r²SCAN predicts that rhombohedral intermetallic Y₃Co₇Cu₂ (space group R3̄m, No. 166) has a states at the Fermi level per eV per atom of its element (Y 4d) of 0.43, a states at the Fermi level per eV per atom of its element (Co 3d) of 0.41 and a states at the Fermi level per eV per atom of its element (Cu 3d) of 0.074.

r²SCAN gives cubic intermetallic V₆MnFe (space group Pm3̄, No. 200) a site moments (V) of -0.34 μB, a site moments (Mn) of 2.51 μB and a site moments (Fe) of 1.93 μB.

r²SCAN+U+rVV10 gives triclinic As₂F₁₂Mn (space group P1̄, No. 2) a largest spin moment within a sphere of 4.29 μB.

r²SCAN+U gives monoclinic Sr₂CoScO₅ (strontium cobalt scandium oxide) (space group P2₁, No. 4) a mean Bader basin volume (Sr) of 15.8 Å³, a mean Bader basin volume (Co) of 9.2 Å³, a mean Bader basin volume (Sc) of 8.6 Å³ and a mean Bader basin volume (O) of 14.2 Å³.

r²SCAN+rVV10 gives monoclinic Ga₂S₂Te (space group Cc, No. 9) a distance to the next valence band of 0.27 eV.

r²SCAN predicts that hexagonal YNi₃Si₂ (yttrium nickel silicide) (space group P6₃/mmc, No. 194) has a reflectance (450 nm) of 40 %, a reflectance (550 nm) of 48 %, a reflectance (633 nm) of 54 % and a reflectance (650 nm) of 56 %.

r²SCAN shifted to the HSE06 gap gives Ca3Cd2O5 (space group C2/m) an onset of direct absorption at 1 per μm of 3.82 eV, a calculated onset above band gap of 0.72 eV, an onset of direct absorption at 10 per μm of 4.33 eV, a direct absorption at 589 nm of 0.00 per μm and an efficiency of an ideal solar cell 0.5 μm thick by direct absorption of 0.2 %.

r²SCAN gives monoclinic intermetallic Ba₃Ga₈Sn₃ (space group C2/m, No. 12) a states at the Fermi level per eV per atom of its element (Ba 5d) of 0.32, a states at the Fermi level per eV per atom of its element (Ga 4s) of 0.073, a states at the Fermi level per eV per atom of its element (Ga 4p) of 0.27, a states at the Fermi level per eV per atom of its element (Sn 5s) of 0.058 and a states at the Fermi level per eV per atom of its element (Sn 5p) of 0.21.

r²SCAN predicts that monoclinic intermetallic HfTi₄Mn (space group C2/m, No. 12) has a bulk modulus of 130 GPa.

r²SCAN predicts that hexagonal As₃Ir₆SiSr (space group P6̄m2, No. 187) has a mean interband ε2 from 800 to 2500 nm of 26.

Measurements on Li3P (P63/mmc) find a bulk modulus of 30 GPa (hexagonal Na3As-type, powder, 300 K, XRD pressure-volume data). r²SCAN gives hexagonal Li₃P (space group P6₃/mmc, No. 194) a gap slope with pressure of -36.9 meV/GPa, a calculated gap slope with log volume of 1.52 eV, a calculated least direct gap slope with log volume of 0.21 eV and a hydrostatic bulk modulus of 41.2 GPa.

r²SCAN predicts that monoclinic CrLa₄OS₆ (space group Cm, No. 8) has a volume of 22.3 Å³/atom.

r²SCAN+rVV10 predicts that monoclinic C₁₃H₁₅FN₂O₂ (space group C2/c, No. 15) has a field gradient Vzz (O) of -12.9 ×10²¹ V/m², a field gradient's asymmetry (O) of 0.89, a quadrupole coupling size (O) of 7.97 MHz, a highest NQR line (O) of 2.15 MHz, a field gradient Vzz (F) of 0.50 ×10²¹ V/m² and a field gradient's asymmetry (F) of 0.07.

r²SCAN gives SbP4O12 (space group P-1) an elastic constant (C11) of 69.0 GPa, an elastic constant (C12) of 6.4 GPa, an elastic constant (C13) of 25.9 GPa, an elastic constant (C22) of 60.7 GPa, an elastic constant (C23) of 30.8 GPa and an elastic constant (C33) of 93.4 GPa.

r²SCAN+rVV10 gives C15H18N2O4S (space group P-1) an electron mass (at 3° from a) of 3.5 m_e, an electron mass (at 18° from c) of 24 m_e and an electron mass (at 8° from the normal to the ac plane) of 47 m_e.

r²SCAN gives rhombohedral CrO₁₂Rb₂Te₃ (space group R3̄m, No. 166) a mean Bader basin volume (Rb) of 26.9 Å³, a mean Bader basin volume (Cr) of 6.7 Å³, a mean Bader basin volume (Te) of 8.4 Å³ and a mean Bader basin volume (O) of 14.0 Å³.

r²SCAN gives Sr3Zn4Ga4 (space group Immm) a plasma frequency of 4.62 eV, a rms Fermi velocity of 6.51 ×10⁵ m/s, a resistivity times mean free path of 15.4 ×10⁻¹⁶ Ω m², a lowest plasma frequency of 3.80 eV, a highest plasma frequency of 5.33 eV and a resistivity times mean free path along best axis of 11.3 ×10⁻¹⁶ Ω m².

r²SCAN+rVV10 predicts that cubic AtK₃O (space group Pm3̄m, No. 221) has an electrons per atom (filled shells, K 3p) of 6.0, a band centre from the valence band top (filled shells, K 3p) of -14.08 eV, an electrons per atom (filled shells, O 2p) of 5.4, a band centre from the valence band top (filled shells, O 2p) of -0.44 eV, an electrons per atom (filled shells, At 6p) of 5.6 and a band centre from the valence band top (filled shells, At 6p) of -3.62 eV.

r²SCAN gives orthorhombic intermetallic La₂CoPt (space group Amm2, No. 38) a mean Bader basin volume (La) of 23.2 Å³, a mean Bader basin volume (Co) of 22.1 Å³ and a mean Bader basin volume (Pt) of 28.2 Å³.

r²SCAN gives orthorhombic intermetallic Au₆In₅ (space group Cmmm, No. 65) a mean Bader charge (Au) of -0.65 e and a mean Bader charge (In) of 0.78 e.

r²SCAN+rVV10 predicts that orthorhombic RbYbInTe₃ (rubidium ytterbium indium telluride) (space group Cmcm, No. 63) has a net spin moment (with spin-orbit coupling) of 0.09 μB per formula unit.

r²SCAN predicts that LiLa(CO3)2 (space group C2/c) has an electron density of states mass of 14 m_e, an effective density of conduction states at 300 K of 1.3e+21 per cm³, a distance to the next conduction band of 0.00 eV, a hole mass of 7.1 m_e, a hole density of states mass of 11 m_e and an effective density of valence states at 300 K of 9e+20 per cm³.

r²SCAN gives tetragonal intermetallic Ni₄Al (space group I4/m, No. 87) an interband ε2 (0.5 eV) of 71, an interband ε2 (0.75 eV) of 51, an interband ε2 (1 eV) of 40, an interband ε2 (1.25 eV) of 38, an interband ε2 (1.5 eV) of 30 and an interband ε2 (2 eV) of 19.

r²SCAN predicts that hexagonal Al₃NiPdPtZr₃ (space group P6̄, No. 174) has a states at Fermi level with spin-orbit coupling of 0.27 per eV per atom.